Calculated properties

LaAl5 (P6/mmm); r2SCAN meta-GGA; E_f: -0.29 eV per atom
ScAgGe (P-62m); r2SCAN meta-GGA; E_f: -0.60 eV per atom
ε-InSe; r2SCAN+rVV10; E_f: -0.65 eV per atom [expt.: InSe (R3m): formation enthalpy = -118 kJ/mol, or -0.611 eV per atom (at 298 K)]
hcp Zn (P63/mmc), no spin; r2SCAN meta-GGA; E_f: 0.00 eV per atom
Ba3Cr2O8 (R-3m, No. 166); r2SCAN meta-GGA; E_f: -2.73 eV per atom
RbCr3S5 (C2/m, No. 12); r2SCAN meta-GGA; E_f: -1.18 eV per atom
trigonal Y2O2S; r2SCAN+rVV10; E_f: -3.57 eV per atom
TlBiP2Se6 (P21/c, No. 14); r2SCAN+rVV10; E_f: -0.31 eV per atom